DFT results

When CaFe3O5 (Cmcm) is measured, the ordered moment is 3.792 μB (for Fe, 5 K, neutron powder diffraction). According to HSE06, the calcium iron oxide CaFe<sub>3</sub>O<sub>5</sub> [Cmcm] has a largest absolute integrated magnetization in any Fe atomic sphere of 3.92 μ_B.